Simulation summary

Task: estimate the DFT-LDA result for the neutral Se vacancy (next to 4 Zn) in monoclinic ordered Cd0.25Zn0.75S0.5Se0.5 in Pm (32-site supercell, all Δμ = 0 relative to the elemental phases) (remark: doubtful: it includes the strain energy of another functional's geometry).
Answer: ΔE_f 4.1 eV

Task: estimate the r²SCAN+D3(BJ) result for a Mg atom occupying an Ag lattice site in trigonal KAgSiF6 in P312 (substitution level 1/6) (remark: doubtful: the result may have an error that comes from the set-up or the analysis).
Answer: largest single-site spin moment (m_max) 0.134 Bohr magnetons

Task: estimate the r2SCAN meta-GGA result for Au substituting for Mn in MnGa2O4 in I-4 (1 in 5).
Answer: net spin magnetization integrated over the cell 19 Bohr magnetons and largest single-site spin moment (m_max) 4.213 Bohr magnetons

Task: estimate the DFT (PBEsol) result for a (100)-oriented surface of tetragonal FeCoSn4 in I422 (slab thickness = 9.5 Å).
Answer: workfunction 4.3 eV

Q: What does r²SCAN-L give for monoclinic vanadium tetraphosphide in C2/m (remark: doubtful: it includes the strain energy of another functional's geometry)?
A: The formation energy is -0.3 eV atom⁻¹.

Task: estimate the v2-sregTM result for Hf4Co7Si6 in Im-3m.
Answer: average DOS within approximately ±0.4 eV of the Fermi level 0.509 states/eV per atom

Task: estimate the r2SCAN meta-GGA result for a (10-10)-oriented surface of hexagonal Sc3Pd2Al3Si in P-62m (slab thickness = 18.4 Å).
Answer: surface energy σ 1.6 J m-2

Task: estimate the rVV10 result for GaB2NAs2 in P3m1.
Answer: calculated highest occupied to lowest unoccupied eigenvalue gap 0.000 eV

Q: What does PET-MAD-S 1.6 (machine-learned potential) give for orthorhombic Mg6ZrSc7 in Amm2?
A: The formation energy is 0.0 eV atom⁻¹.

Task: estimate the r²SCAN+rVV10 result for the neutral Cd vacancy in tetragonal ordered Mg0.5Cd0.5S in P-4m2 (cell size N_atoms = 32).
Answer: calculated largest energy gap near the Fermi level 2.332 eV and calculated highest occupied to lowest unoccupied eigenvalue gap 0.000 eV

Q: What does r²SCAN+D3(BJ) give for the neutral O vacancy (next to 1 Nb) in tetragonal VNbW2O10 in P4mm (cell size N_atoms = 28)?
A: The calculated largest energy gap near the Fermi level is 1.877 eV and the calculated highest occupied to lowest unoccupied eigenvalue gap is 0.000 eV.

Task: estimate the DFT (PBEsol) result for a (100)-oriented surface of tetragonal LaRuPdSi2 in I-4m2 (slab thickness = 12.3 Å).
Answer: calculated band gap 0.0 eV

Q: What does DFT-LDA give for the (001) surface of InGa2AlS6 in C2/c (12.4 Å film) (remark: doubtful: it includes the strain energy of another functional's geometry)?
A: The surface energy σ is 0.6 J m-2.

Q: What does r2SCAN meta-GGA give for a (100)-oriented surface of tetragonal Mg2AgGaS4 in I-42m (slab thickness = 8.5 Å)?
A: The calculated band gap is 1.9 eV.

Q: What does HSE06 hybrid DFT give for neutral H at an interstitial site in hexagonal germanium carbide in P6_3/mmc (cell size N_atoms = 36)?
A: The calculated largest energy gap near the Fermi level is 0.846 eV and the calculated highest occupied to lowest unoccupied eigenvalue gap is 0.000 eV.

Task: estimate the r²SCAN+rVV10 result for a neutral O self-interstitial in trigonal SrMnTeO6 in P312 (cell size N_atoms = 27).
Answer: calculated largest energy gap near the Fermi level 1.673 eV and calculated highest occupied to lowest unoccupied eigenvalue gap 1.673 eV

Measurements on NiCl2 (R-3m) find an ordered moment of 2.11 μB (for Ni).
Q: What does r²SCAN+rVV10+SOC give for hexagonal nickel chloride in P6_3mc?
A: The direction-averaged hole mass m_h (harmonic mean) is 1.176 m0, the largest single-site spin moment (m_max) is 1.566 Bohr magnetons and the maximum on-site orbital magnetic moment (absolute value) is 0.078 Bohr magnetons.

Q: What does HSE06 hybrid DFT give for a Si atom occupying a Pt lattice site in FeSi-type PtAl (6.25% Si-doped)?
A: The average DOS within approximately ±0.4 eV of the Fermi level is 0.176 states/eV per atom.

Q: What does r2SCAN meta-GGA give for tetragonal Sr2SnSb2 in P4/mbm?
A: The average volume per atom is 33 Å³/atom.

Q: What does r2SCAN meta-GGA give for a neutral Rh-on-Sn antisite defect (7-fold site) in cubic Rh3Sn7 in Im-3m (cell size N_atoms = 40)?
A: The average DOS within approximately ±0.4 eV of the Fermi level is 0.364 states/eV per atom.

Task: estimate the HSEsol result for a (11-20)-oriented surface of rhombohedral Ba2AgSi in R3m (slab thickness = 6.8 Å).
Answer: average DOS within approximately ±0.2 eV of the Fermi level 0.400 states/eV per atom

Q: What does r2SCAN meta-GGA give for a F atom occupying an O lattice site in infinite-layer CaCuO2 (substitution level 1/16)?
A: The lattice parameter a is 3.856 Å, the length of lattice vector c is 3.156 Å, the average bond length at the dopant site (2 nearest neighbors) is 2.012 Å and the relative change in volume per atom is 0.911 %.

Task: estimate the r²SCAN+SOC result for a (10-10)-oriented surface of rhombohedral BaRh2In in R-3m (slab thickness = 8.0 Å).
Answer: workfunction 3.3 eV

Task: estimate the HSE06 hybrid DFT result for the (311) surface of NbMo in Fd-3m (7.7 Å film).
Answer: average DOS within approximately ±0.2 eV of the Fermi level 0.760 states/eV per atom